When trigonal Fe₈PtNi (#156) is calculated with PBEsol, the electronic density of states near the Fermi level (within about 0.2 eV) is 1.217 states/eV per atom, the spin polarization P close to the Fermi level is -65.27 % and the maximum local spin moment is 2.643 μB.

We ran LDA on urea phase IV (CH₄N₂O) (at 0.5 GPa) (remark: doubtful) and found that its CBM effective mass is 3.78 m_0.

We ran SevenNet-0+D3(BJ) (machine-learned potential) on C15H15N3O2 (P-1) (at 3 GPa) and found that its mean atomic volume is 8 Å³ per atom. In the lab, C15H15N3O2 (P-1) at ambient pressure shows a volume of 9.46 Å³/atom (120 K, diffraction).

When tetragonal Mg₂HfZrCo₂Ga₂ (#115) (lattice fixed to that of Mg₂HfZrRh₂Ga₂) is calculated with GAM, the net magnetic moment μ is 0.3 μ_B/atom.

When rhombohedral PoSe₂ (#166) is calculated with rev-vdW-DF2, the bulk modulus B0 is 29 GPa.

We ran SevenNet-0 (machine-learned potential) on monoclinic Cs₃RbGa₄H₄ (#6) (remark: without LO-TO splitting) and found that its maximum zone-center phonon frequency (no LO-TO splitting) is 1547 cm-1.

We ran SevenNet-l3i5 (machine-learned potential) on trigonal Ac₂SeTeH₂ (#164) (remark: without LO-TO splitting) and found that its maximum zone-center phonon frequency (no LO-TO splitting) is 884 cm-1.

We ran r2SCAN on monoclinic In₃AlN₃Sb (#6) (lattice fixed to that of Ga₃AlN₃Sb) and found that its electronic density of states near the Fermi level (within about 0.2 eV) is 0.208 states/eV per atom.

When triclinic Na₄Li₄HfZrO₈ (#2) is calculated with HSE06, the theoretical Eg^dir is 5.006 eV.

When tetragonal V₄AlSn (#97) (lattice fixed to that of Ta₄AlSn) is calculated with HSE06, the elastic stiffness coefficient c33 is 186.2 GPa, the elastic stiffness coefficient c44 is 63.27 GPa, the Poisson's ratio from the Hill-averaged bulk and shear moduli is 0.176, the aggregate compressional wave velocity VP is 4.786 km/s, the polycrystalline transverse sound velocity is 3.001 km/s and the elastic Debye temperature θD is 374.3 K.

We ran HSE06 on monoclinic Mn₅Fe (#8) (+0.8% (100) biaxial strain) and found that its mean atomic volume is 10 Å³ per atom.

We ran PBEsol on trigonal In₂PAs (#156) and found that its mean atomic volume is 27 Å³ per atom.